DFT results

According to PET-MAD-S 1.6 (machine-learned potential), ordered MgSe0.75Te0.25 [P3m1] (uniaxial strain ε = +1.6% along [1-100]) has an average volume per atom of 28.2 A^3/atom.
According to PET-OMat-S (machine-learned potential), ordered Sc0.5In0.5N [P3m1] has an enthalpy of formation of -0.83 eV per atom.
According to DFT-PBE, TiW2NbSi4 [Pmm2] has an average volume per atom of 15.3 A^3/atom.
According to DFT-PBE, ordered Ti0.5Zr0.5C [P4/mmm] has an average volume per atom of 11.7 A^3/atom.
At the r2SCAN+rVV10 level, NiO [P4/nmm] (remark: doubtful) shows a net spin moment of 0.43 μ_B/atom.
According to PBEsol0, marcasite-type OsP2 [Pnnm] has a calculated smallest direct gap of 2.569 eV.
At the GFN1-xTB (tight binding) level, ordered Ge0.25Si0.75 [R3m] shows an average volume per atom of 22.5 A^3/atom.
At the DFT-PBEsol level, ZnGeN2 [P21/c] shows a calculated VBM–CBM gap of 1.57 eV. As measured, ZnGeN2 (Pna21) has a band gap of 3.4 eV (photoluminescence).
According to SevenNet-l3i5+D3(BJ) (machine-learned potential), ordered In0.75Ga0.25N [Cm] (-2.4% equibiaxial strain in (100)) has an average volume per atom of 14.2 A^3/atom.
At the DFT-PBEsol level, BaCaTi2O6 [Pm] shows a mh* (harmonic average over directions) of 1.231 m₀.
At the DFT-PBEsol level, HfTi2IrSi4 [Pm] (-3% biaxial strain in the (001) plane) shows a D(E) averaged from about 0.2 eV below to about 0.2 eV above EF of 0.480 states/eV per atom, a strain energy of 18.85 meV atom⁻¹ and an avg. in-plane stress (+ = tension) of -6.662 GPa.
At the DFT-PBEsol level, CaTlInN2 [Cm] (remark: doubtful: the gap is so narrow that the bands may be inverted) shows a mh* (harmonic average over directions) of 0.531 m₀.
At the DFT-PBEsol level, hexagonal cadmium monosulfide (uniaxial strain ε = -2% along [11-20]) (remark: without LO-TO splitting) shows a highest-frequency Γ mode without LO–TO splitting of 298 cm-1. As measured, CdS (F-43m) has a highest zone-centre phonon of 246 cm⁻¹ (film, 4.1 nm, 100 K, in situ resonant Raman).
According to MACE-MPA-0 (machine-learned potential), Ba2ZrSnO6 [Fm-3m] has an average volume per atom of 15.0 A^3/atom.
According to PET-OMAD-S (machine-learned potential), HfZrSi4 [F222] has a G_VRH of 81.42 GPa, a Hill Young's modulus EH of 200.7 GPa, a Hill-averaged Poisson ratio of 0.233, a speed of sound (longitudinal, polycrystalline) of 5.948 km/s, a shear sound speed (polycrystalline) of 3.512 km/s and a Debye temperature (elastic) of 459.6 K.
At the WC level, TaSbO5 [I4mm] shows a calculated VBM–CBM gap of 1.37 eV.
According to DFT-PBEsol, TiO2 [P3121] (+3.6% biaxial strain in the (0001) plane) has a calculated VBM–CBM gap of 3.21 eV. In experiments on unstrained TiO2 (phase not stated), the band gap is 3.0 eV (298 K).
At the DFT (r2SCAN) level, TiSi2O6 [C2] (-1% equibiaxial strain in (100)) (remark: doubtful) shows an electron band mass of 7.32 m₀.
According to DFT-PBEsol, ZnSiN2 [P3m1] (-1.6% uniaxial strain along [1-100]) has an average volume per atom of 10.4 A^3/atom.
At the DFT-PBE level, γ-TiCu (uniaxial strain ε = +1.6% along [100]) shows a c lattice constant of 5.891 Å, a density ρ of 6.359 g/cc, a nearest-neighbor distance averaged over all atoms of 2.614 Å, a shortest bond length from Ti to its first coordination sphere of 2.649 Å, a maximum first-shell Ti–neighbour separation r_max of 3.177 Å and a mean strain normal to the load axis of -0.564 %. As measured, unstrained TiCu (amorphous) has a density of 6.25 g/cm³. As measured, unstrained TiCu (γ, B11, P4/nmm) has a = 3.107, c = 5.919 Å.
At the rev-vdW-DF2 level, Sn4S2SeTe [Pm] (-0.5% equibiaxial strain in (001)) shows a maximum first-shell Se–neighbour separation r_max of 2.832 Å and a strain component in the direction normal to (001) of 0.218 %.
At the DFT-PBE level, ilmenite-type zinc metasilicate shows an average volume per atom of 9.4 A^3/atom. In experiments on ZnSiO3 (C2/c), the volume is 11.05 Å³/atom (diffraction).
According to PBE+D3(BJ), 1T-stannic selenide has a calculated smallest direct gap of 0.800 eV. In the lab, SnSe2 (P-3m1) shows a smallest direct gap of 1.97 eV (CdI2 type, single crystal, 77 K, allowed direct transitions, optical absorption edge).
According to r2SCAN+rVV10, Ba2Bi2Se5 [P-3m1] (remark: doubtful: it includes the strain energy of another functional's geometry) has an enthalpy of formation of -1.22 eV per atom.